Experiment gives BaF2 (Fm-3m) a zone-centre LO phonon of 338 cm⁻¹ (fluorite, F1u mode, infrared).
Task: estimate the PBEsol result for frankdicksonite (barium fluoride).
Answer: highest phonon at Γ with LO-TO splitting 337 cm⁻¹ and LO phonon at Γ 337 cm⁻¹

When SrTiO3 (Pm-3m) is measured, the shear modulus is 115 GPa, the Young's modulus is 285 GPa, the Poisson's ratio is 0.23, the C11 is 315 GPa (cubic perovskite, single crystal, 300 K, resonant ultrasound spectroscopy) and the C12 is 102 GPa (cubic, single crystal, 298 K).
Task: estimate the PBE0 result for cubic strontium titanate (Pm-3m).
Answer: isotropic shear modulus 125 GPa, isotropic Young's modulus 309 GPa, isotropic Poisson's ratio 0.235, elastic constant C11 358 GPa, elastic constant C12 113 GPa and elastic constant C13 113 GPa

In the lab, C (Fd-3m) shows a zone-centre LO phonon of 1335 cm⁻¹ (diamond).
Q: What does r2SCAN+rVV10 give for carbon (C) (Fd-3m)?
A: The highest phonon at Γ with LO-TO splitting is 1326 cm⁻¹.

Experimentally, NbIr (P4/mmm) has a bulk modulus of 301 GPa (CuAu type).
Task: estimate the AM05 result for NbIr (P4/mmm).
Answer: bulk modulus 285 GPa

Experiment gives Mo (Im-3m) a longitudinal speed of sound of 6.25 km/s (polycrystal, 295 K), a transverse speed of sound of 3.35 km/s (polycrystal, 295 K) and a Debye temperature of 380 K (approximate value).
Q: What does rev-vdW-DF2 give for body-centered cubic molybdenum?
A: The longitudinal speed of sound is 6.50 km/s, the transverse speed of sound is 3.45 km/s and the Debye temperature is 458 K.

Experiment gives GeI2 (P-3m1) a band gap of 2.59 eV (optical measurement).
Q: What does QSGW with the vertex give for CdI2-type GeI2 (P-3m1) (on the r2SCAN+rVV10 structure)?
A: The theoretical least direct gap is 2.88 eV.

When AlO(OH) (Pmn21) is measured, the bulk modulus is 162.9 GPa (single crystal, Brillouin scattering).
Task: estimate the r2SCAN+D3 result for delta-aluminum oxyhydroxide (Pmn21).
Answer: bulk modulus 180 GPa

Task: estimate the r2SCANh result for GdAgGe (P-62m).
Answer: Debye temperature 297 K

Measurements on TmPt2 (Fd-3m) find a = 7.556 Å (MgCu2 type (C15)).
Q: What does AM05 give for cubic Laves phase TmPt2?
A: The lattice constant a is 7.530 Å.

In the lab, MnTiO3 (R-3) shows a highest zone-centre phonon of 684 cm⁻¹ (ilmenite, ceramic, 300 K, Raman spectroscopy).
Task: estimate the r2SCAN+D3 result for pyrophanite (MnTiO3) (R-3) (remark: D3 may have made this false; without LO-TO splitting).
Answer: top optical phonon 667 cm-1

Experiment gives Fe7C3 (phase not stated) a bulk modulus of 186 GPa (300 K, ferromagnetic, powder X-ray diffraction).
Task: estimate the r2SCAN+D4 result for o-Fe7C3 (Pnma).
Answer: bulk modulus 254 GPa

Measurements on SnSe2 (P-3m1) find a band gap of 1.02 eV.
Q: What does PBE give for 1T-SnSe2 (P-3m1)?
A: The theoretical band gap is 0.68 eV.